Formula & Space group & System & Method & Volume [A^3/atom] & lab value \\
\hline
1T-PdSe$_2$ & - & at 10 GPa & DFT-r2SCAN & 18.0 & PdSe2 (Pbca) at ambient pressure: volume 21.20 Å³/atom (diffraction) \\
TiSiO4 & Cmmm & - & PET-MAD-S 1.6 (machine-learned potential) & 9.1 & - \\
Ga$_2$AlInP$_3$As & Pm & - & DFT-HSE06 & 22.3 & - \\
Ga$_4$InN$_2$As$_3$ & R3m & at 6 GPa & r²SCAN+D3(BJ) & 17.6 & - \\
CaNiSi2 & R3m & - & r²SCAN+rVV10 & 17.6 & - \\
SbSBr & C2/m & - & HSE06+D3(BJ) & 25.5 & SbSBr (Pnma): volume 26.01 Å³/atom (diffraction) \\
Zn$_2$Mg$_2$S$_3$Se & P3m1 & - & DFT-PBEsol & 21.7 & - \\
Nb3Ru & Fm-3m & - & WC & 16.3 & - \\
bismuth chromium indium oxide Bi$_2$CrInO$_6$ & R3 & - & DFT-PBEsol & 13.0 & - \\
Y2SeO5 & Aem2 & - & r²SCAN+D3(BJ) & 14.2 & - \\
PbFCl-type BiOBr & - & - & DFT-r2SCAN & 21.8 & volume 20.64 Å³/atom (diffraction) \\
SrPtPb3 & I4mm & at 5 GPa & r²SCAN+rVV10 & 26.8 & - \\
φ-In$_2$Ag & - & - & r²SCAN-L & 23.1 & volume 22.17 Å³/atom (diffraction) \\
francium sodium chloride Fr$_2$Na$_3$Cl$_5$ & C2/m & - & DFT-PBEsol & 30.3 & - \\
SrAl2Te4 & P4/nbm & -2% biaxial strain in the (110) plane & DFT (LDA) & 29.9 & - \\
Co-Ir-Al compound Co$_2$IrAl$_3$ & P4/mmm & - & DFT-HSE06 & 12.1 & - \\
Co-Ni-Ag compound CoNi$_2$Ag & R$\bar{3}$m & - & DFT-PBEsol & 12.1 & - \\
IBr & Cmcm & - & HSE06+D3(BJ) & 35.7 & - \\
Ti8Fe2ZnCd & I4/mmm & +0.75% uniaxial strain along [001] & DFT-PBEsol & 15.2 & - \\
P-AlTi$_3$C & - & +0.75% uniaxial strain along [110] & HSEsol & 14.0 & - \\
tetragonal NbYO$_4$ & I4$_1$/a & - & PET-OMAD-S (machine-learned potential) & 12.1 & NbYO4 (C2/c): volume 12.36 Å³/atom (diffraction) \\
GaAlN2 & P3m1 & - & DFT-r2SCAN & 10.9 & - \\
MgPb4S5 & R3m & - & mBEEF & 32.2 & - \\
Co-Pt-Al compound CoPt$_3$Al$_4$ & R3 & at 6 GPa & r²SCAN-L & 13.6 & - \\
MgAg2SiTe4 & #121 & (100)-plane biaxial strain: -2% & MACE-MPA-0 (machine-learned potential) & 31.9 & - \\
V-Fe compound V$_5$Fe & Cmmm & - & DFT-r2SCAN & 12.5 & - \\
mercury zinc selenide Hg$_2$ZnSe$_3$ & P3m1 & at 2 GPa & SOGGA & 25.5 & - \\
Pt-Mg-In compound Pt$_2$Mg$_3$In & Pn$\bar{3}$m & - & DFT-HSE06 & 20.7 & - \\
Ga$_3$AlN$_3$P & Cm & - & DFT-PBEsol & 13.2 & - \\
Sr4Sb2O & I4mm & +2.4% biaxial strain in the (001) plane & DFT-r2SCAN & 31.6 & - \\
Ga4B2PSb5 & P3m1 & - & DFT (LDA) & 22.8 & - \\
BaCu3Si & R3m & - & r²SCAN+SOC & 19.5 & - \\